First-principles data

When HfZrTaN3 (space group C2/c) is calculated with LDA (VWN), the D(E) averaged from about 0.4 eV below to about 0.4 eV above EF is 0.354 states/eV per atom.

When VAg3Cu2 (space group P4/mmm) is calculated with HSE06 hybrid DFT (remark: not the ground state; doubtful), the E_form is 0.3 eV atom⁻¹.

We ran DFT (PBEsol) on wurtzite MgSe (space group P63mc) (+3.6% biaxial strain in the (11-20) plane, other dimensions held) and found that its calculated lowest direct band-gap energy E_dir is 2.205 eV. As measured, unstrained MgSe (zinc blende, F-43m) has a band gap of 4.05 eV (300 K).

We ran MACE-MPA-0+D3(BJ) (machine-learned potential) on InGaAl3P5 (space group Imm2) (+0.5% biaxial strain in the (001) plane) and found that its average volume per atom is 21 Å^3/atom.

When SrAgAsO4 (space group Cmcm) is calculated with r2SCAN meta-GGA (remark: without LO-TO splitting), the highest phonon wavenumber at q = 0 (without LO–TO splitting) is 835 cm^-1.

We ran DFT-LDA on InAlO3 (space group R3m) (at 3 GPa) and found that its average volume per atom is 10 Å^3/atom.

When MgScCu4 (space group F-43m) (+2% uniaxial strain along [111]) is calculated with DFT (PBEsol), the D(E) averaged from about 0.2 eV below to about 0.2 eV above EF is 0.536 states/eV per atom, the elastic strain energy is 3.237 meV per atom and the uniaxial stress σ (positive in tension) is 3.544 GPa.

When Pt6AuMn (space group Fm-3m) is calculated with SCAN+rVV10 (remark: not the ground state; doubtful), the D(E) averaged from about 0.2 eV below to about 0.2 eV above EF is 0.828 states/eV per atom.

When TiMoSi4C6 (space group Pmm2) is calculated with DFT (PBEsol), the D(E) averaged from about 0.4 eV below to about 0.4 eV above EF is 0.234 states/eV per atom.

When Ge2BiAsTe5 (space group Cm) is calculated with SG4, the E_form is -0.1 eV atom⁻¹.

When Ba2TiMnSe6 (space group P-3m1) (+2.25% biaxial strain in the (0001) plane) is calculated with r2SCAN meta-GGA (remark: not the ground state), the net magnetization is 0.3 μ_B/atom.

We ran DFT (PBEsol) on CaLaAu2As2 (space group P-3m1) and found that its elastic constant C33 is 77.06 GPa, its elastic constant C44 is 28.87 GPa, its Poisson's ratio (Voigt–Reuss–Hill average) is 0.317, its vL (polycrystal) is 3.643 km s⁻¹, its vt (polycrystal) is 1.887 km s⁻¹ and its ΘD (elastic) is 222.6 K.

When IrPtAl2 (space group Pmmm) is calculated with HSE06 hybrid DFT (remark: without LO-TO splitting), the highest phonon wavenumber at q = 0 (without LO–TO splitting) is 413 cm^-1.

We ran DFT (PBEsol) on TiPdGe (space group P-6m2) and found that its average volume per atom is 15 Å^3/atom. In experiments on TiPdGe (P-62m), the volume is 15.52 Å³/atom (293 K, diffraction).

When MgHg3SeTe2S (space group Pm) (on the lattice of MgCd3SeTe2S) is calculated with r2SCAN meta-GGA (remark: without LO-TO splitting), the highest phonon wavenumber at q = 0 (without LO–TO splitting) is 347 cm^-1.

When CoNiCu (space group P4mm) is calculated with r2SCAN meta-GGA, the lattice parameter along the a axis is 2.450 Å, the unit-cell parameter c is 10.93 Å, the ρ_calc is 9.166 g/cm3 and the mean nearest-neighbour distance is 2.450 Å.

When Cs2AcLaS3O (space group Pm) is calculated with BLYP, the calculated bandgap energy is 2.5 eV.

When Rb2ZnO2 (space group I4/mmm) is calculated with DFT-LDA (remark: without LO-TO splitting), the highest phonon wavenumber at q = 0 (without LO–TO splitting) is 787 cm^-1.

When HfSi2C3 (space group Pmm2) is calculated with DFT (PBEsol) (remark: doubtful: the gap is so narrow that the bands may be inverted), the effective mass of electrons is 0.38 mₑ.

When MgGe2Zn2O5 (space group R3m) is calculated with r2SCAN meta-GGA, the calculated bandgap energy is 0.3 eV.

When Ga3Al2AsSb4 (space group Imm2) is calculated with PET-OMat-S (machine-learned potential), the E_form is -0.2 eV atom⁻¹.

We ran r²SCAN+rVV10 on Sn2Sb2Te5 (space group P-3m1) (remark: without LO-TO splitting) and found that its highest phonon wavenumber at q = 0 (without LO–TO splitting) is 163 cm^-1.

We ran HSE06 hybrid DFT on SrZn3O4 (space group Pm-3m) and found that its calculated bandgap energy is 1.6 eV.

We ran PET-MAD-S 1.6 (machine-learned potential) on Ta5VSn6 (space group C2/m) and found that its E_form is 0.0 eV atom⁻¹.

When Cu2CdSiS4 (space group Pc) is calculated with DFT (PBEsol), the hole conductivity effective mass (directional harmonic mean) is 0.550 mₑ, the modulus of rigidity (Hill average) is 30.26 GPa, the E_Hill is 80.96 GPa, the Poisson's ratio (Voigt–Reuss–Hill average) is 0.338 and the vL (polycrystal) is 5.300 km s⁻¹.

We ran DFT (PBEsol) on Zn8SeTe7 (space group P3m1) and found that its softest optical mode frequency at q = 0 (negative if unstable) is 20.60 cm^-1.

When SrLa2O4 (space group C2/m) is calculated with rVV10, the softest optical mode frequency at q = 0 (negative if unstable) is 34.03 cm^-1.

When Pb4Ge3Sn (space group Cm) is calculated with DFT (PBEsol), the E_form is 0.2 eV atom⁻¹.

We ran PET-OMAD-S (machine-learned potential) on In2Ga2AlAs5 (space group Imm2) and found that its E_form is -0.3 eV atom⁻¹.

When Cu3Sn (space group Pm-3m) is calculated with optB88-vdW, the calculated bandgap energy is 0.0 eV. Experimentally, Cu3Sn (Cmcm) has a band gap of 0 eV (metallic, no gap).

When Al2InGa2As5 (space group Cm) (+2.4% biaxial strain in the (010) plane, other dimensions held) is calculated with HSE06 hybrid DFT, the mean nearest-neighbour distance is 2.516 Å, the shortest In–neighbor distance in the first coordination shell is 2.630 Å and the longest In bond length in the first coordination shell is 2.680 Å.

When CoNiGeSi3 (space group R3m) is calculated with HSE06 hybrid DFT, the D(E) averaged from about 0.2 eV below to about 0.2 eV above EF is 0.155 states/eV per atom, the modulus of rigidity (Hill average) is 68.90 GPa, the E_Hill is 182.4 GPa, the elastic constant C11 is 286.6 GPa, the elastic constant C12 is 123.8 GPa and the elastic constant C13 is 112.1 GPa.